Calculated properties

According to WC, Cu2CdSiS2Se2 (Fmm2) (at 1 GPa) has a computed smallest direct gap of 0.665 eV.
According to r²SCAN, HfRh2Zn (I4/mmm) (on the lattice of TaRh2Zn) has a mean distance to the nearest neighbour of 2.680 Å and a mean distance from the Hf site to its 12 nearest neighbours of 2.753 Å.
At the GGA-PBEsol level, MoCu2 (I4/mmm) shows an elastic Debye temperature of 391.3 K.
At the SevenNet-0 (machine-learned potential) level, InNbO4 (I41/a) shows a volume of 12 Å³ per atom. As measured, InNbO4 (P2/c) has a volume of 11.96 Å³/atom (diffraction).